Computed values

Crystal & Space group & Case & Method & Remark & Result & experiment \\
\hline
ordered K0.5Na0.5BiHf2O6 & No. 25 & -0.5% biaxial strain in the (100) plane & PBEsol & - & electron band mass 0.51 m₀ & - \\
ordered Na0.75Rb0.25F & No. 65 & - & PET-MAD-S 1.6 (machine-learned potential) & - & GH 16.39 GPa; polycrystalline Young's modulus (Hill) 43.49 GPa & - \\
CsB2C6 & No. 38 & - & PBE & - & ΔHf -0.09 eV atom⁻¹ & - \\
ordered W0.5Mo0.5Se2 & - & 2D sheet, -1% biaxial strain in its plane & Stillinger-Weber (force field) & - & minimum optical phonon frequency ω_min at the Γ point (imaginary modes negative) 121.9 cm^-1 & - \\
baddeleyite-type HfO2 & - & - & PET-MAD-S 1.6 (machine-learned potential) & - & average volume per atom 11.6 A^3/atom & volume 11.53 Å³/atom (diffraction) \\
γ-TiH & P42/mmc & - & PBEsol & without LO-TO splitting & highest optical phonon frequency at Γ 1460 cm^-1 & - \\
CsCl-type CoAl & - & - & AM05 & - & ΔHf -0.63 eV atom⁻¹ & formation enthalpy -26.4 kcal/mol (298 K) \\
PbSi2N4 & No. 122 & - & PET-OMat-S (machine-learned potential) & - & minimum optical phonon frequency ω_min at the Γ point (imaginary modes negative) 103.2 cm^-1 & - \\
InGaO3 & No. 148 & at 4 GPa & PBEsol & - & volume change -2.015 % & - \\
ordered Y3Sc0.5In0.5N4 & No. 12 & -2.4% uniaxial strain along [001] & PET-MAD-S 1.6 (machine-learned potential) & - & E(ε) − E(0) 6.811 meV/atom; uniaxial normal stress (compression negative) -6.587 GPa & - \\
SrMg2As2 & No. 164 & - & HSE06@PBE & - & calculated minimum direct band gap 2.287 eV & - \\
HfN & No. 225 & on the lattice of NbN & WC & - & electronic DOS in a window of about ±0.2 eV centered on the Fermi energy 0.273 states/eV per atom & - \\
MgCoPtO4 & No. 74 & - & PBE+U & - & largest atomic spin magnetic moment 2.680 μB & - \\
InB2N3 & No. 193 & - & HSE06 & - & calculated minimum direct band gap 3.515 eV & - \\
Ta2CN & No. 156 & -3% biaxial strain in the (0001) plane & MACE-MPA-0 (machine-learned potential) & - & average volume per atom 12.7 A^3/atom & - \\
Co & Fm-3m & -0.5% biaxial strain in the (110) plane & PBE & - & electronic DOS in a window of about ±0.2 eV centered on the Fermi energy 1.183 states/eV per atom; average vF 3.682 10⁵ m/s; spin polarization near EF -74.55 %; largest atomic spin magnetic moment 1.639 μB; E(ε) − E(0) 0.785 meV/atom; average in-plane stress (tensile positive) -2.204 GPa & Co (cubic close-packed (fcc), nanocrystalline, Fm-3m): ordered moment 1.8 μB (film, 21.6 nm, for Co, 300 K, SQUID magnetometry) \\